tetragonal La₃MgSb₂ (#115) by r2SCAN meta-GGA -> volume 32 Å³ per atom
rhombohedral KBe₂(BO₃)F₂ (#167) by r2SCAN meta-GGA -> electronic permittivity 2.19
Pd6S (P-31c) by r2SCAN+rVV10 -> highest plasma frequency of any direction 3.56 eV, difference between the highest and the lowest plasma frequency 0.44 eV
hexagonal LiYPd₂As₂ (#194) by r2SCAN meta-GGA -> density 7.32 g/cm³, cohesive energy 4.24 eV/atom, states at Fermi level 0.374 per eV per atom
trigonal HgNbO₃ (#147) by G₀W₀@r2SCAN (with r2SCAN's spin-orbit coupling added) -> calculated least direct gap by G0W0 with spin-orbit coupling 4.17 eV, calculated excess of the least direct gap over the band gap by G0W0 with spin-orbit coupling 0.42 eV
LiSn (Pm-3m) by r2SCAN meta-GGA -> volume 20 Å³ per atom [measured: LiSn (P2/m): volume = 20.53 Å³/atom (diffraction)]
monoclinic SbPO₄ (#8) by HSE06 hybrid DFT -> static permittivity 13
CsIn2As2 (I4/mmm) by r2SCAN+rVV10 -> density 5.36 g/cm³, energy above competing phases 59 meV/atom, cohesive energy 2.88 eV/atom, states at Fermi level 0.20 per eV per atom
tetragonal Li₂GaBO₄ (#82) by HSE06 hybrid DFT -> net moment 0.0 μB per atom
orthorhombic CsTaSe₃ (#36) by r2SCAN+rVV10 -> volume 30 Å³ per atom
ThSe (Fm-3m) by r2SCAN, intrinsic part, bands filled at 300 K -> spin Hall conductivity in r2SCAN -267 ħ/e S/cm, spin Hall conductivity in r2SCAN with the spin along its own flow 0 ħ/e S/cm
Li15Cu8Sn6 (R-3m) by r2SCAN meta-GGA -> density 5.05 g/cm³, energy above competing phases 52 meV/atom, cohesive energy 2.83 eV/atom, states at Fermi level 0.29 per eV per atom
HfNI (Pmmn) by DD-r2SCANH with spin-orbit coupling -> calculated band gap 3.1 eV
cubic Ba₂GaTaO₆ (#225) by HSE06 hybrid DFT -> calculated least direct gap 5.58 eV, density 7.91 g/cm³, energy above competing phases 6 meV/atom
tetragonal Y₂Au₂Pb (#136) by r2SCAN meta-GGA -> net moment 0.0 μB per atom
trigonal Sm₂O₂Se (#164) by r2SCAN meta-GGA -> energy of formation -3.4 eV per atom
rhombohedral GeI₃F (#160) by r2SCAN+rVV10 -> calculated band gap 1.9 eV
orthorhombic TaO₂I (#63) by derived from perturbation theory for the dielectric response (r2SCAN) -> largest principal Born charge of Ta 9.79 e, largest principal refractive index 2.56
anatase-type ZrO2 (I41/amd) by r2SCAN meta-GGA -> electronic permittivity by r2SCAN 4.12 [measured: ZrO2 (phase not stated): electronic permittivity = 4.8 (from refractive index squared)]
rhombohedral Ti₅AlC₃H (#160) by r2SCAN+rVV10 -> energy of formation -0.8 eV per atom
trigonal Ca₂LaN₂ (#164) by r2SCAN meta-GGA -> net moment 0.0 μB per atom
Na3MgPd2Hg4 (P4/mbm), wavelength: 633, thickness: 10 by PBEsol, from the optical spectrum -> plasma energy of the free electrons 4.10 eV
tetragonal CaBiO₂I (#107) by r2SCAN+rVV10 -> net moment 0.0 μB per atom
orthorhombic BaSrHfGeO₆ (#47) by r2SCAN+rVV10 -> net moment 0.0 μB per atom